DFT results

- HfN3Nb2 (No. 12): SevenNet-l3i5 (machine-learned potential) bulk modulus 263 GPa
- Al2O6PbZr (No. 121): r2SCAN volume 10.3 Å³/atom
- α-Zr (P63/mmc), +3% biaxial strain in the (10-10) plane: PBE density of states within about 0.2 eV of the Fermi level 1.168 states/eV per atom, mean Fermi velocity 3.095 10⁵ m/s, energy relative to the unstrained cell 20.96 meV/atom, mean in-plane stress, positive in tension 4.464 GPa
- As2GaSb (No. 115): PET-OMat-S (machine-learned potential) volume 29.0 Å³/atom
- ordered Ga0.25Sc0.75N (No. 6): PBEsol density 4.269 g/cm³, mean distance to the nearest neighbour 2.060 Å, lattice constant a 4.476 Å, lattice constant b 3.585 Å, lattice constant c 6.318 Å, β of the conventional cell 90.02 °
- ordered Si0.5Ge0.5NF (No. 65), at 1.5 GPa: PBE+D3(BJ) volume 10.0 Å³/atom
- Al3As7Ga4 (No. 8), Cm order with 48% unlike pairs: PBE mean electron effective mass 0.05 m_e
- MnNi6Pt (No. 123): r2SCAN density of states within about 0.2 eV of the Fermi level 1.478 states/eV per atom, spin polarisation near the Fermi level 39.58 %, largest spin moment on one atom 3.736 μB
- SnGe2SiO8 (Pmmm): PBEsol volume 9.8 Å³/atom
- BaSc2ZrS4 (C2/m): TPSS density of states within about 0.2 eV of the Fermi level 0.395 states/eV per atom
- β-brass (CuZn), -3.6% biaxial strain in the (110) plane: PBE volume 12.5 Å³/atom; vs experiment: unstrained CuZn (Pm-3m): volume 12.77 Å³/atom (diffraction)
- high quartz (O2Si), -1% uniaxial strain along [11-20]: non-SCC DFTB (tight binding) energy relative to the unstrained cell 0.499 meV/atom, uniaxial stress, positive in tension -1.220 GPa
- CoFeK2Se4 (No. 5): MACE-MPA-0 (machine-learned potential) volume 26.9 Å³/atom
- HfZrC2 (R-3m), at 2.5 GPa: SevenNet-l3i5 (machine-learned potential) volume 12.8 Å³/atom
- AlInS3 (No. 167): PBE density 3.992 g/cm³, mean distance to the nearest neighbour 2.439 Å, lattice constant a 6.416 Å, lattice constant c 16.66 Å, mean distance from the S site to its 3 nearest neighbours 2.441 Å
- Cs2YAsSe (P-6m2): SevenNet-l3i5+D3(BJ) (machine-learned potential) volume 44.0 Å³/atom
- MgCdSSe (Pmm2): HSE06@PBE computed smallest direct gap 2.398 eV
- AsSc (No. 225), on the lattice of ScP: PET-OMat-S (machine-learned potential) (remark: without LO-TO splitting) highest zone-center phonon frequency 267 cm-1
- CGePb2 (No. 115): r2SCAN volume 25.0 Å³/atom
- ordered Ba0.5Sr0.5Mg2 (No. 186): PET-OMat-S (machine-learned potential) shear modulus (Hill average) 8.43 GPa, Young's modulus (Hill average) 22.51 GPa, elastic constant C11 34.69 GPa, elastic constant C12 20.08 GPa, elastic constant C13 13.68 GPa, elastic constant C33 39.73 GPa
- ordered Mg0.25Zn0.75S (No. 25), +3% biaxial strain in the (001) plane, other dimensions held: PBE mean distance to the nearest neighbour 2.416 Å, shortest distance from Zn to its first shell of neighbours 2.396 Å, longest distance from Zn to its first shell of neighbours 2.424 Å
- CSi2 (No. 74): LDA density of states within about 0.2 eV of the Fermi level 0.280 states/eV per atom
- Zn4SSe3 (Pm): PBE formation energy -0.72 eV/atom
- Mg (No. 229): MEAM (force field) shear modulus (Hill average) 18.68 GPa, Young's modulus (Hill average) 48.06 GPa, elastic constant C11 46.77 GPa, elastic constant C12 32.85 GPa, elastic constant C44 35.25 GPa, Poisson's ratio (Hill average) 0.286; vs experiment: Mg (P63/mmc): shear modulus 17.3 GPa (single crystal, Hill average of measured single-crystal constants), Young's modulus 44.7 GPa, Poisson's ratio 0.29 (>99% pure)
- Si4Ge5C (R3m): GFN1-xTB (tight binding) bulk modulus 94 GPa
- BCCr (No. 166): LDA density of states within about 0.2 eV of the Fermi level 0.691 states/eV per atom
- LaScO3 (P3m1): GW (G₀W₀@PBE) computed band gap 5.36 eV; vs experiment: LaScO3 (Pnma): band gap 6.0 eV (onset of optical conductivity)
- La5Sb3 (No. 193), on the lattice of La5Pb3: r2SCAN mean distance to the nearest neighbour 3.313 Å, mean distance from the Sb site to its 11 nearest neighbours 3.615 Å
- CsCl-type RuZr: r2SCAN density of states within about 0.2 eV of the Fermi level 0.253 states/eV per atom, mean Fermi velocity 6.780 10⁵ m/s
- Al2BaO6Ti (No. 155): MACE-MPA-0 (machine-learned potential) (remark: without LO-TO splitting) highest zone-center phonon frequency 769 cm-1
- ordered Sc0.5In0.5N (No. 166), +2% biaxial strain in the (0001) plane: MACE-MPA-0 (machine-learned potential) energy relative to the unstrained cell 11.49 meV/atom, mean in-plane stress, positive in tension 7.196 GPa
- Ge2NiPt2 (No. 38), at 7.5 GPa: PBE computed band gap 0.00 eV